DFT results

| formula | symmetry | case | expt. | theory | remark | result |
|---|---|---|---|---|---|---|
| K2 Li1 Na1 S1 Se1 | Pmm2 | -1% biaxial strain in the (100) plane | - | DFT-PBEsol | - | softest optical mode frequency at q = 0 (negative if unstable) 79.30 cm⁻¹; mean clamped-ion dielectric constant 3.835; direction-averaged n(0) 1.958 |
| Ni2SiO4 spinel | - | +3% biaxial strain in the (111) plane, other dimensions held | unstrained Ni2SiO4 (Fd-3m): highest zone-centre phonon 848 cm⁻¹ (Raman) | rigid-ion Morse (force field) | without LO-TO splitting | top zone-centre optical mode 832 cm⁻¹ |
| calcium hafnium selenide (Ca2HfSe4) | I4/mmm | - | - | DFT-PBEsol | - | density of states within about 0.2 eV of the Fermi energy 0.086 states/eV per atom |
| magnesium cadmium mercury sulfide (MgCdHg3S5) | R3m | - | - | PET-OMat-S (machine-learned potential) | - | incompressibility 51 GPa |
| sodium gallium arsenide (NaGaAs) | C2/m | -3% biaxial strain in the (001) plane | - | DFT-PBEsol | - | calculated band-gap energy 0.4 eV |
| Cu2 Mg1 Se3 Si1 Te1 | Cm | - | - | SevenNet-l3i5 (machine-learned potential) | - | mean atomic volume 24 A^3/atom |
| cobalt aluminum silicide (CoAlSi) | P4/nmm | - | - | DFT (r2SCAN) | - | mean atomic volume 13 A^3/atom |
| HfNbW2N4 | P3m1 | - | - | r²SCAN+rVV10 | - | ΔE_f -0.8 eV per atom |